Calculated properties

Formula & Space group & Case & experimental value & Method & Remark & Cell volume per atom [Å³/atom] \\
\hline
CuMn$_4$C$_2$As & #187 & - & - & PBEsol & - & 10.6 \\
Ta$_3$Sb$_2$ & #166 & - & - & MACE-MPA-0 (machine-learned potential) & - & 20.6 \\
Sn$_3$Pb$_4$S$_7$ & #44 & - & - & PET-OMat-S (machine-learned potential) & - & 26.2 \\
TaRuPb$_2$O$_6$ & #123 & -1% equibiaxial strain in (110) & - & r2SCAN & - & 12.8 \\
CdSnSe$_2$ & #156 & - & - & r²SCAN+rVV10 & - & 30.9 \\
VS2H & R3m & - & - & rVV10 & - & 13.6 \\
MnBa$_2$SO$_6$ & #123 & - & - & MACE-MPA-0 (machine-learned potential) & not the ground state & 13.3 \\
2H-NiSrO$_3$ & - & ε_[1-100] = +1.5%, uniaxial & - & PET-OMat-S+D3(BJ) (machine-learned potential) & - & 12.0 \\
Zn$_5$Mg$_2$S$_7$ & #160 & - & - & PBEsol+D3(BJ) & - & 20.0 \\
Pd$_3$RhHf$_2$ & #99 & - & - & PET-MAD-S 1.6 (machine-learned potential) & - & 16.6 \\
Cd$_2$Pb$_3$Te$_5$ & #166 & - & - & HSE06 & - & 31.8 \\
CuCoRuTi$_3$ & #139 & I4/mmm ordering, 80% unlike pairs & - & MACE-MPA-0 (machine-learned potential) & - & 14.3 \\
In$_2$Zn$_5$Se$_8$ & #119 & - & - & r2SCAN & - & 24.9 \\
zinc-blende ZnSe & F-43m & started as zinc blende & volume = 22.55 Å³/atom (diffraction) & r²SCAN-L & - & 22.9 \\
Ca3CoO & Pm-3m & - & - & HSE06 & doubtful & 22.4 \\
C$_4$H$_6$I$_2$N$_2$Zn & #63 & - & volume = 17.37 Å³/atom (220 K, diffraction) & LDA & - & 15.5 \\
D022 Pd$_3$Ta & - & -0.5% equibiaxial strain in (110) & unstrained Pd3Ta (I4/mmm): volume = 15.01 Å³/atom (diffraction) & EAM (force field) & - & 15.6 \\
In$_2$Ru$_8$Sc$_5$Zr & #10 & - & - & MACE-MPA-0 (machine-learned potential) & - & 16.8 \\
CsKBi3 & Fmmm & - & - & r2SCAN & - & 46.2 \\
Zn$_{17}$Y$_2$ & #166 & - & volume = 16.07 Å³/atom (diffraction) & PBEsol & - & 15.2 \\
TiErSi & #129 & +1.6% equibiaxial strain in (110) & - & r2SCAN & doubtful & 21.0 \\
LaAlTeSe & Pm & -2.25% uniaxial strain along [010] & - & PBEsol & - & 26.0 \\
FeCuRbTe$_2$ & #119 & - & - & r2SCAN & not the ground state; doubtful: the run may have ended in a false, metastable or unconverged electronic or spin state & 27.7 \\
Ba2TiO4 & I4/mmm & - & Ba2TiO4 (P21/c): volume = 17.65 Å³/atom (diffraction) & r2SCAN & - & 15.3 \\